PET-OMat-S (machine-learned potential) run on BaYbPBr (space group No. 160) (remark: doubtful: it relaxed to a cell whose proportions differ from the given one's by over 8%) finished: mean atomic volume = 29.4 Å^3/atom
PET-MAD-S 1.6+D3(BJ) (machine-learned potential) run on chalcopyrite CdSnAs2 (space group I-42d) finished: mean atomic volume = 27.9 Å^3/atom
PBEsol run on Ir-Co-Ru compound IrCo3Ru2 (space group No. 164) finished: mean atomic volume = 12.2 Å^3/atom
PBEsol+D3(BJ) run on rhombohedral LaOF finished: mean atomic volume = 15.4 Å^3/atom; vs observed: volume 15.96 Å³/atom (diffraction)
PBEsol run on α-CsReO4 (space group No. 141) finished: mean atomic volume = 21.2 Å^3/atom
LDA run on Sr2Pd2In (space group C2/c) finished: mean atomic volume = 23.9 Å^3/atom; vs observed: volume 25.54 Å³/atom (diffraction)
vdW-DF-cx run on CuInO2 (copper indium oxide) (space group No. 160) finished: mean atomic volume = 13.8 Å^3/atom; vs observed: CuInO2 (R-3m): volume 13.60 Å³/atom (diffraction)
SevenNet-l3i5 (machine-learned potential) run on Bi2P2Te2S (space group No. 10) (remark: doubtful: it relaxed to a cell whose proportions differ from the given one's by over 8%) finished: mean atomic volume = 28.9 Å^3/atom
PBEsol run on Cu2AsBr (space group No. 156) finished: mean atomic volume = 19.7 Å^3/atom
AM05 run on CsCl-type LiMg finished: mean atomic volume = 20.1 Å^3/atom
PBEsol run on B2 RbCl finished: mean atomic volume = 29.4 Å^3/atom; vs observed: RbCl (Fm-3m): volume 35.63 Å³/atom (diffraction)
PBE run on Fe3Ni5B4 (iron nickel boride) (space group No. 6) finished: mean atomic volume = 8.9 Å^3/atom
Stillinger-Weber (force field) run on HgZnSe2 (mercury zinc selenide) (space group No. 186) finished: mean atomic volume = 25.3 Å^3/atom
EAM (force field) run on A15 Mo3Pt (space group No. 223) finished: mean atomic volume = 16.0 Å^3/atom; vs observed: volume 15.50 Å³/atom (diffraction)
PBEsol run on Ir finished: mean atomic volume = 14.1 Å^3/atom; vs observed: volume 14.15 Å³/atom (diffraction)
PBEsol run on Ta3Nb3As2P4 (space group No. 8) finished: mean atomic volume = 16.0 Å^3/atom
PBE run on V-Pt-Ni compound VPtNi (space group No. 44) finished: mean atomic volume = 13.1 Å^3/atom
r2SCAN run on In3GaAlP4As (space group No. 8) finished: mean atomic volume = 23.9 Å^3/atom
PBEsol run on orthorhombic PtSi (space group No. 62) finished: mean atomic volume = 14.8 Å^3/atom; vs observed: volume 14.95 Å³/atom (diffraction)
PET-MAD-S 1.6 (machine-learned potential) run on Ti2HfVGe4Si4 (space group No. 21) finished: mean atomic volume = 15.0 Å^3/atom
PBE run on IrCoSi2 (iridium cobalt silicide) (space group No. 26) finished: mean atomic volume = 12.9 Å^3/atom
PBE run on cubic BAs finished: mean atomic volume = 14.0 Å^3/atom; vs observed: volume 13.63 Å³/atom (diffraction)
PET-OMat-S (machine-learned potential) run on ecandrewsite (ZnTiO3) finished: mean atomic volume = 10.7 Å^3/atom
PET-MAD-S 1.6 (machine-learned potential) run on Pb2Cd3HgSe2Te4 (space group No. 8) finished: mean atomic volume = 33.6 Å^3/atom
PET-OMat-S (machine-learned potential) run on GeNiSi (space group No. 216) finished: mean atomic volume = 14.5 Å^3/atom
PET-OMAD-S+D3(BJ) (machine-learned potential) run on Ga4Te2SeS (space group No. 156) finished: mean atomic volume = 24.7 Å^3/atom
PBEsol run on Co-Al compound CoAl4 (space group No. 87) finished: mean atomic volume = 13.9 Å^3/atom
PBE run on ZrGeO4 (space group I41/a) finished: mean atomic volume = 10.7 Å^3/atom; vs observed: volume 10.41 Å³/atom (diffraction)
PBE run on CsKNaScF6 (space group No. 47) finished: mean atomic volume = 17.3 Å^3/atom
PET-MAD-S 1.6 (machine-learned potential) run on Mg3AlBS6 (space group No. 31) finished: mean atomic volume = 19.5 Å^3/atom
PET-OMat-S (machine-learned potential) run on TlAlPAs (space group No. 6) finished: mean atomic volume = 25.7 Å^3/atom
r2SCAN+D3(BJ) run on Sn5ZnO6 (tin zinc oxide) (space group No. 6) finished: mean atomic volume = 17.2 Å^3/atom